Calculated properties

At the DFT-PBEsol level, rhombohedral Hf₂MgB₆ (space group #166) shows a bulk modulus of 226 GPa. According to PET-OMAD-S (machine-learned potential), Cd3ZnS4 (space group P-4m2) has a bulk modulus of 64 GPa. At the DFT-PBEsol level, scheelite-type SrMoO4 (space group I41/a) shows a bulk modulus of 72 GPa. Experimentally, SrMoO4 (I41/a) has a bulk modulus of 71 GPa (scheelite, powder, 300 K, high-pressure x-ray diffraction). According to DFT-PBEsol, zinc-blende CdTe (space group F-43m) (+2% biaxial strain in the (001) plane) has a bulk modulus of 39 GPa. When unstrained CdTe (zincblende, F-43m) is measured, the bulk modulus is 42 GPa. According to Stillinger-Weber (force field), trigonal HgZnS₂ (space group #156) has a bulk modulus of 87 GPa. According to DFT-PBEsol, tetragonal NiOsAl₂ (space group #123) has a bulk modulus of 214 GPa. According to SevenNet-l3i5 (machine-learned potential), hexagonal TiNb₂CN₂ (space group #187) has a bulk modulus of 239 GPa. According to GFN1-xTB (tight binding), diamond (C) has a bulk modulus of 530 GPa. Measurements on C (Fd-3m) find a bulk modulus of 450 GPa (diamond). According to DFT-PBEsol, cubic Li₃Sb (+0.8% uniaxial strain along [110]) has a bulk modulus of 33 GPa. According to DFT-PBEsol, tetragonal TaW₂ (space group #139) has a bulk modulus of 285 GPa. At the DFT (LDA) level, half-Heusler TiNiGe (space group F-43m) shows a bulk modulus of 175 GPa. According to PET-OMAD-S (machine-learned potential), defect chalcopyrite ZnGa2Te4 (space group I-4) has a bulk modulus of 33 GPa. In experiments on ZnGa2Te4 (alloy, I-42m), the bulk modulus is 39.8 GPa (295 K, diamond-anvil X-ray diffraction to 12.1 GPa).